Calculated properties

We ran optB86b-vdW on Ca2C (Fm-3m) and found that its volume is 20 A^3/atom.
We ran rev-vdW-DF2 on Al4BN4As (#160) and found that its volume is 12 A^3/atom.
We ran r2SCAN meta-GGA on SrMg3PbN4 (#1) (Cm chemical order, 36% hetero-pairs) and found that its volume is 15 A^3/atom.
When ordered Si0.5Ge0.375Sn0.125 (#38) is calculated with r2SCAN meta-GGA, the volume is 23 A^3/atom.
We ran MACE-MPA-0 (machine-learned potential) on W3CrB4 (Imm2) and found that its volume is 10 A^3/atom.
When ordered Ga0.2Al0.8As0.2Sb0.8 (#44) (under 1 GPa) is calculated with r2SCAN meta-GGA, the volume is 28 A^3/atom.
When lithium persulfide (LiS) (#194) is calculated with CAM-B3LYP, the volume is 16 A^3/atom.
When Ti2CrCoPt2Al2 (#47) is calculated with PET-OMat-S (machine-learned potential), the volume is 14 A^3/atom.
When Ta3VO8 (#121) is calculated with DFT (PBEsol), the volume is 10 A^3/atom.
When VCoGe2 (#129) is calculated with DFT-LDA, the volume is 13 A^3/atom.
When ordered LaP0.25Sb0.25As0.5 (#65) ((001) biaxial strain, ε = -1.5%) is calculated with DFT (PBEsol), the volume is 29 A^3/atom.
When Au4InSn2Sb (I4/mmm) is calculated with HSE06 hybrid DFT, the volume is 23 A^3/atom.
We ran DFT (PBEsol) on Ta6CN5 (#38) and found that its volume is 11 A^3/atom.
When CdSn3O4 (I4mm) (at 4 GPa) is calculated with r2SCAN+D3(BJ), the volume is 15 A^3/atom.
When Ba2MgS2Br2 (#139) ((001) biaxial strain, ε = +1.2%) is calculated with r2SCAN meta-GGA, the volume is 30 A^3/atom.
We ran r2SCAN meta-GGA on Ba2IrRhAs2F2 (#115) and found that its volume is 20 A^3/atom.
We ran HSE06 hybrid DFT on antifluorite dirubidium oxide (#225) (under 2 GPa) and found that its volume is 24 A^3/atom. In experiments on Rb2O (Fm-3m) at ambient pressure, the volume is 25.52 Å³/atom (diffraction).
We ran MACE-MPA-0 (machine-learned potential) on MnFe3Co2Ni2 (#38) and found that its volume is 12 A^3/atom.
We ran MACE-MPA-0 (machine-learned potential) on Cd2Zn5S7 (#160) and found that its volume is 22 A^3/atom.
When TiAl7 (#225) is calculated with PET-OMat-S (machine-learned potential), the volume is 16 A^3/atom.
We ran PET-OMat-S (machine-learned potential) on Mg4In3Sn (P4/mmm) and found that its volume is 24 A^3/atom.
We ran r2SCAN meta-GGA on Mn3WO6 (#148) (remark: not the ground state) and found that its volume is 12 A^3/atom. Experimentally, it has a volume of 11.96 Å³/atom (diffraction).
When 8H-zinc(II) sulfide ((11-20) biaxial strain, ε = -2.4%) is calculated with Stillinger-Weber (force field), the volume is 19 A^3/atom. As measured, unstrained ZnS (8-layer polytype, P63mc) has a volume of 19.71 Å³/atom (diffraction).
We ran HSE06 hybrid DFT on Rh2Sn3Pb (#42) and found that its volume is 20 A^3/atom.
When K2IrCl2Br4 (I4/mmm) is calculated with SevenNet-0 (machine-learned potential), the volume is 31 A^3/atom.
When Si5S6 (C2/m) is calculated with r2SCAN meta-GGA, the volume is 18 A^3/atom.
We ran WC on Ti2V2C3 (#160) (under 12 GPa) and found that its volume is 10 A^3/atom.
When hexagonal lanthanum oxysulfide (-2% [1-100] uniaxial strain) is calculated with DFT-LDA, the volume is 19 A^3/atom. Experimentally, unstrained La2O2S (P-3m1) has a volume of 19.70 Å³/atom (diffraction).
We ran r2SCAN-L on Sr2Au6In (Fm-3m) (at 1 GPa) and found that its volume is 24 A^3/atom.
We ran r2SCAN+D3(BJ) on B19 WIr (#51) (+2.4% [001] uniaxial strain) and found that its volume is 15 A^3/atom. As measured, unstrained WIr (Pmma) has a volume of 14.78 Å³/atom (diffraction).
We ran PET-MAD-S 1.6+D3(BJ) (machine-learned potential) on AsN2F5 (Immm) and found that its volume is 15 A^3/atom.
When ordered CuIn0.5Al0.5SSe (#1) (under 3 GPa) is calculated with PET-OMAD-S+D3(BJ) (machine-learned potential), the volume is 20 A^3/atom.